First-principles data

tetragonal TiSi₃C₄ (P4̄m2), -1% biaxial strain in the (001) plane | DFT (PBEsol) | calculated smallest direct gap: 1.250 eV
bütschliite K₂CaC₂O₆ | WC | calculated smallest direct gap: 4.386 eV
monoclinic GaAl₂PSb₂ (Cm), on the lattice of GaAl2PAs2 | BLYP+D3 | calculated smallest direct gap: 0.880 eV
marcasite-type RuAs2 (Pnnm) | DFT (PBEsol) | calculated smallest direct gap: 0.796 eV
tetragonal GaBP₂ (P4̄m2) | GW (G0W0 from PBE) | calculated smallest direct gap: 0.999 eV
antifluorite lithium telluride, at 3 GPa | DFT (PBEsol) | calculated smallest direct gap: 3.494 eV
trigonal YAlN₂ (yttrium aluminum nitride) (P3m1) | HSE06@PBE | calculated smallest direct gap: 3.595 eV
GeSiC2 (P-6m2), +2.25% shear strain between [11-20] and [0001] | HSE06@PBE | calculated smallest direct gap: 2.313 eV
Nowotny–Juza LiCdN | B3LYP | calculated smallest direct gap: 0.578 eV
3C-SiC (F-43m), -1% uniaxial strain along [110] | PBE0 | calculated smallest direct gap: 6.396 eV; vs lab value: unstrained SiC (3C, F-43m): smallest direct gap 6.0 eV (298 K)
aluminum nitride, at 5 GPa | PBE0 | calculated smallest direct gap: 6.504 eV; vs lab value: AlN (wurtzite, P63mc) at ambient pressure: band gap 6.2 eV (298 K)
calcia, at 16 GPa | DFT (PBEsol) | calculated smallest direct gap: 3.791 eV; vs lab value: CaO (Fm-3m) at ambient pressure: smallest direct gap 7.08 eV (assigned to Γ though others put the least direct gap at X, at an unstated temperature)
gallium(III) arsenide, +3% uniaxial strain along [001], other dimensions held | PBE0 | calculated smallest direct gap: 1.605 eV; vs lab value: unstrained GaAs (F-43m): band gap 1.4 eV (300 K)
perovskite potassium magnesium trifluoride | GW (G0W0 from PBE) | calculated smallest direct gap: 11.66 eV
NaCl-type sodium bromide, at 2 GPa | DFT-LDA | calculated smallest direct gap: 4.109 eV; vs lab value: NaBr (Fm-3m) at ambient pressure: band gap 7.7 eV (single crystal)
KYO2 (R-3m) | PBE0 | calculated smallest direct gap: 6.633 eV
zinc-blende BeS (F-43m), at 6 GPa | DFT-LDA | calculated smallest direct gap: 5.468 eV
trigonal CdZnSSe (P3m1) | DFT (PBE) | calculated smallest direct gap: 0.696 eV; vs lab value: Cd0.5Zn0.5S0.5Se0.5 (wurtzite, P63mc): band gap 2.43 eV (film, 300 K, optical transmission)
alpha-GeTe (R3m), +1.6% biaxial strain in the (0001) plane, other dimensions held | HSE06@PBE | calculated smallest direct gap: 1.094 eV
rock-salt MgS (Fm-3m), +3% uniaxial strain along [001], other dimensions held | RPBE | calculated smallest direct gap: 3.609 eV
zinc-blende AlP (F-43m) | GW (G0W0 from LDA) | calculated smallest direct gap: 3.980 eV; vs lab value: smallest direct gap 3.6 eV (cubic, 4.2 K, at Γ point)
cubic lithium iodide | HSE06 hybrid DFT | calculated smallest direct gap: 5.533 eV; vs lab value: band gap 6.1 eV (rock salt, mostly low-temperature values)
CsCl-type cesium bromide | GW (G0W0 from PBE) | calculated smallest direct gap: 6.670 eV; vs lab value: band gap 7.3 eV (CsCl type, mostly low-temperature values)
delafossite CuGaO2 (R-3m), at 20 GPa | GLLB-SC | calculated smallest direct gap: 3.514 eV; vs lab value: CuGaO2 (Pna21): optical gap 1.47 eV (at an unstated temperature, by diffuse reflectance, on a powder)
cooperite (platinum monosulfide), -4.5% biaxial strain in the (001) plane | GW (G0W0 from PBE) | calculated smallest direct gap: 0.850 eV; vs lab value: unstrained PtS (P42/mmc): optical gap 0.8 eV (300 K, direct)
trigonal ScAgSe₂ (scandium silver selenide) (P3̄m1) | GW (G0W0 from PBEsol) | calculated smallest direct gap: 1.941 eV
wurtzite cadmium(II) sulfide (P6₃mc) | HSEsol | calculated smallest direct gap: 2.127 eV; vs lab value: band gap 2.5 eV (298 K)
tetragonal BeZnS₂ (beryllium zinc sulfide) (P4̄m2), -3.6% uniaxial strain along [001], other dimensions held | HSE06 hybrid DFT | calculated smallest direct gap: 4.030 eV
rutile SnO2 (P42/mnm), at 12 GPa | HSE06@PBE | calculated smallest direct gap: 3.352 eV; vs lab value: SnO2 (rutile, P42/mnm) at ambient pressure: band gap 3.8 eV (powder, UV-vis-NIR diffuse reflectance)
Rb2Te (Fm-3m), on the lattice of K2Te | PBE0 | calculated smallest direct gap: 4.080 eV
B1 barium sulphide, -0.8% biaxial strain in the (110) plane | HSE06 hybrid DFT | calculated smallest direct gap: 3.220 eV; vs lab value: unstrained BaS (NaCl type, Fm-3m): smallest direct gap 3.94 eV (single crystal, 2 K, direct gap at X point)
β-lithium antimonide, +1.8% shear strain between [001] and [110] | PBEsol+D3(BJ) | calculated smallest direct gap: 2.716 eV; vs lab value: Li3Sb (Fm-3m): smallest direct gap 3.1 eV (film, optical)